Calculated properties

We ran DFT-PBEsol on Ga₄P₃N [P-43m, #215] and found that its volume is 18 Å³/atom.
We ran DFT (LDA) on InGa2Al2P5 [Imm2] and found that its volume is 21 Å³/atom.
When IrNiSi [P-62m] is calculated with PET-OMat-S (machine-learned potential), the volume is 12 Å³/atom.
We ran DFT-PBEsol on Pb₂TeSe [P4/mmm, #123] and found that its volume is 31 Å³/atom.
We ran PET-OMAD-S (machine-learned potential) on MgSnN2 [R3m] and found that its volume is 14 Å³/atom.
We ran SevenNet-0 (machine-learned potential) on Co₂Pd [Immm, #71] (remark: doubtful: it relaxed to a cell whose proportions differ from the given one's by over 8%) and found that its volume is 13 Å³/atom.
When rock-salt aluminum nitride is calculated with DFT (LDA), the volume is 8 Å³/atom. As measured, AlN (P63mc) has a volume of 10.43 Å³/atom (diffraction).
When K₂TaNbO₆ [P4/mmm, #123] is calculated with AM05, the volume is 13 Å³/atom.
When Hf₂Zr₂Si₃GeO₁₆ [P-4m2, #115] is calculated with SevenNet-0 (machine-learned potential), the volume is 11 Å³/atom.
We ran DFT-r2SCAN on CsRbKCrF₆ [F-43m, #216] and found that its volume is 18 Å³/atom.
When β-tin(IV) nitride is calculated with DFT-PBEsol, the volume is 17 Å³/atom.
We ran CHGNet 0.3.0 (machine-learned potential) on Ga₂AlSb₃ [Imm2, #44] and found that its volume is 30 Å³/atom.
We ran revTPSS on TiGe₂O₆ [C2/c, #15] and found that its volume is 13 Å³/atom.
We ran AM05 on CdZnO₂ [P3m1, #156] and found that its volume is 14 Å³/atom.
We ran DFT-r2SCAN on Al₂In₄P₂As₃Sb [P1, #1] and found that its volume is 26 Å³/atom.
We ran DFT-PBE on RbScO₂ [P6₃/mmc, #194] and found that its volume is 15 Å³/atom. In experiments on it, the volume is 14.63 Å³/atom (diffraction).
We ran Stillinger-Weber (force field) on Cd₃ZnS₂Se₂ [R3m, #160] and found that its volume is 25 Å³/atom.
When LaNi2SiGe [Fmm2] is calculated with DFT-PBEsol, the volume is 16 Å³/atom.
When CdZn₄S₄Se [R3m, #160] is calculated with PET-MAD-S 1.6 (machine-learned potential), the volume is 21 Å³/atom.
When Be4Se3S [P-43m] is calculated with PET-OMat-S (machine-learned potential), the volume is 17 Å³/atom.
We ran DFT-PBE on ZrSnO4 [I41/a] (remark: doubtful) and found that its volume is 12 Å³/atom.
When Pt₃ZnNi₂ [C2/m, #12] is calculated with DFT-PBE, the volume is 14 Å³/atom.
When WNbO₄ [Cmmm, #65] is calculated with DFT-PBE, the volume is 12 Å³/atom.
We ran rigid-ion Morse (force field) on BaSrTi2O6 [R3m] (remark: doubtful) and found that its volume is 12 Å³/atom.
When Ni₃CuAl₄ [Cmmm, #65] is calculated with MACE-MPA-0 (machine-learned potential), the volume is 12 Å³/atom.
When Hf₂Sn₂Te₃SSe₄ [P1, #1] is calculated with DFT-r2SCAN, the volume is 35 Å³/atom.
We ran DFT-PBEsol on Rb₄PtPdC₄ [P-3m1, #164] and found that its volume is 26 Å³/atom.
When KRbZrF₆ [P-3m1, #164] is calculated with vdW-DF, the volume is 18 Å³/atom.
When ZnGePAs [R3m, #160] is calculated with DFT-PBEsol, the volume is 21 Å³/atom.
We ran DFT-r2SCAN on chalcopyrite silver indium diselenide and found that its volume is 28 Å³/atom. Experimentally, AgInSe2 (I-42d) has a volume of 27.00 Å³/atom (diffraction).
We ran DFT-r2SCAN on copper germanium selenide [Cc, #9] and found that its volume is 22 Å³/atom. Experiment gives Cu2GeSe3 (Cc) a volume of 21.48 Å³/atom (293 K, diffraction).
We ran r²SCAN+D3(BJ) on beta-molybdenum ditelluride and found that its volume is 26 Å³/atom. When MoTe2 (P63/mmc) is measured, the volume is 24.96 Å³/atom (diffraction).